Simulation summary

monoclinic FeIr₂Ni₈(100) surface in C2/m, 12.3 Å film; HISS (remark: doubtful: the run may have ended in a false, metastable or unconverged electronic or spin state); net magnetic moment: 1.19 μB per atom
orthorhombic AlAu₂Pd₃ in Cmmm; r2SCAN-L; density of states within about 0.4 eV of the Fermi level: 0.287 states/eV per atom
rhombohedral In₂O₅Zn₂(112̄0) surface in R3m, 6.9 Å film; HSEsol+SOC; ionization potential: 6.70 eV
Fe2Pt in I41/amd, (001) surface, 11.3 Å film; r2SCAN; work function: 4.61 eV
AlB2-type scandium diboride, substitutional Pb impurity at the Sc site, 6.25% Pb; r2SCAN-L; density of states within about 0.4 eV of the Fermi level: 0.280 states/eV per atom
tetragonal Al₄Co₃Pt in P4/mmm, substitutional Zn impurity at the Al site, 1 in 16; BEEF-vdW (remark: doubtful: it includes the strain energy of another functional's geometry); substitution energy: 1.02 eV
tetragonal FeMnSi₂Y(100) surface in I4̄m2, 5.8 Å film; PBEsol; net magnetic moment: 0.70 μB per atom
cubic AuIn₂Pd(110) surface in Fm3̄m, 4.7 Å film; TM (remark: doubtful: it includes the strain energy of another functional's geometry); surface energy: 0.93 J/m²
rhombohedral N₂YZr in R3̄m; PET-OMAD-S (machine-learned potential); elastic constant C44: 159.6 GPa; Poisson's ratio (Hill average): 0.202; longitudinal speed of sound in a polycrystal: 7.515 km/s; transverse speed of sound in a polycrystal: 4.593 km/s; elastic Debye temperature: 645.2 K
YPt2Ge in P63/mmc; vdW-DF3-opt1; density of states within about 0.2 eV of the Fermi level: 0.442 states/eV per atom
CaMgIn in I4/mmm, neutral O interstitial, 30-atom cell, from the pure elements; HSE06 (remark: doubtful: it includes the strain energy of another functional's geometry); formation energy: -4.24 eV
monoclinic Cu₂GeSeTe₂ in Cm; r2SCAN; lattice constant a: 7.091 Å; lattice constant b: 12.44 Å; lattice constant c: 6.809 Å
orthorhombic Au₅Cr₃ in Cmmm; r2SCAN (remark: not the ground state); longitudinal speed of sound in a polycrystal: 3.437 km/s; transverse speed of sound in a polycrystal: 1.484 km/s; elastic Debye temperature: 193.8 K
tetragonal O₄PtSn(110) surface in I4₁md, 9.3 Å film; LDA; ionization potential: 6.93 eV
trirutile O₆Ta₂V; PBEsol (remark: not the ground state); volume: 11.3 Å³ per atom [experimental value: volume = 11.05 Å³/atom (diffraction)]
orthorhombic AlGePt₄Sc₂(010) surface in Amm2, 8.8 Å film; r2SCAN; density of states within about 0.2 eV of the Fermi level: 0.389 states/eV per atom
tetragonal In₃Mg₅Sr₂ in P4̄m2, neutral antisite In on the Mg sublattice (site 4 of 4), 30-atom cell, from the pure elements; PBEsol; formation energy: -0.74 eV
monoclinic NbS₃Se₅W₃ in Pm, neutral S monovacancy (site 3 of 3), 24-atom cell; HSE06 (remark: doubtful: the k-mesh, or the interpolation on it, may be too coarse); density of states within about 0.4 eV of the Fermi level: 0.205 states/eV per atom
PtSe₄Ti, substitutional In impurity at the Ti site in a sheet, 1 in 6; r2SCAN; substitution energy: 3.04 eV
hexagonal HfNi₆Si₄ in P6̄m2; PBEsol (remark: doubtful: the average over energy may be far from the value at the Fermi level itself, and can even change the other way); density of states within about 0.4 eV of the Fermi level: 0.474 states/eV per atom
tetragonal AgBr₆Cs₂Cu in I4/mmm; SG4; volume: 30.7 Å³ per atom
cubic Ag₃AsO₄ (silver orthoarsenate) in P4̄3n, substitutional Hg impurity at the Ag site, 16.7% Hg; OFR2; density of states within about 0.4 eV of the Fermi level: 0.117 states/eV per atom
TiRhCoZn in F-43m, (110) surface, 4.2 Å film; HSE06 (remark: doubtful); work function: 4.46 eV
tetragonal CaIrNiP₂ in I4̄m2, substitutional Te impurity at the P site, 1 in 10; HSE06; density of states within about 0.4 eV of the Fermi level: 0.288 states/eV per atom
tetragonal Ga₅HfRu in P4/mmm, substitutional W impurity at the Hf site, 1 in 4; HSE06; substitution energy: 3.06 eV
RbCN5O2 in P1, Si substituting for N (site 4 of 5), 1 in 20; r2SCAN (remark: doubtful); calculated widest gap near the Fermi level: 1.647 eV
trigonal H₆IrKPb in P3m1, neutral K monovacancy, 72-atom cell; r2SCAN; net spin moment of the cell: 1 μB; largest spin moment on one atom: 0.102 μB
tetragonal AgCu₂SbTe₄ in I4̄2m, substitutional Bi impurity at the Te site, 1 in 20; GAM; density of states within about 0.4 eV of the Fermi level: 0.419 states/eV per atom
RbPS3 in Immm, (110) surface, 10.7 Å film; HSE06; calculated band gap: 3.10 eV
monoclinic As₃CuGe₂ in Cc; TM; calculated gap between filled and empty levels: 0.000 eV
tetragonal NbPt₅V₄ in P4/mmm; HSE06 (remark: doubtful: it includes the strain energy of another functional's geometry); formation energy: -0.67 eV per atom
orthorhombic SSeZr in Pmn2₁, neutral S monovacancy (site 2 of 2), 24-atom cell; r2SCAN+D3(BJ) (remark: doubtful: the moment doesn't fit the electron count, so bands are partly filled on this k-mesh); net spin moment of the cell: 1.773 μB; largest spin moment on one atom: 0.236 μB